Sn3SSe2 in P-3m1, neutral Sn-on-S antisite, 24-atom cell by mBJ => computed gap between the highest occupied and lowest unoccupied levels 0.000 eV
strontium nickel tungstate in I4/m, substitutional molybdenum on the tungsten site (Mo_W), substituted fraction x = 1/4 by PBEsol => computed maximum bandgap in the neighbourhood of the Fermi energy 0.625 eV, computed gap between the highest occupied and lowest unoccupied levels 0.625 eV; vs measured: undoped Sr2NiWO6 (I4/m): band gap = 3.3 eV (powder, UV-vis diffuse reflectance)
In₃PSb₂(11-20) in P3m1, 4.5 Å thick layer by PBE+D3 => computed direct gap Eg,dir 1.522 eV
ordered In₀.₅Ga₀.₅P₀.₅Sb₀.₅(11-20) in P3m1, 4.2 Å thick layer by PBEsol => CBM depth below vacuum 3.91 eV
Pd₃AuInSn in P3m1, neutral vacant indium site (Va_In), 36 atoms per supercell, pure elements as reference by PBE => defect formation energy 1.66 eV
GeAsSe, substitutional aluminum on the germanium site (Al_Ge) (site 2 of 2) in a sheet, substituted fraction x = 1/8 by r²SCAN+D3(BJ) => net spin magnetic moment per cell 1 μ_B, maximum spin magnetic moment on a single atom 0.065 μ_B
GaAl₂As₂Sb(010) in Cm, 8.4 Å thick layer by PET-OMAD-S (machine-learned potential) => surface energy σ 0.64 J/m²
GaAl2PAs2 in Cm by r²SCAN+rVV10 => volume 21.8 A^3/atom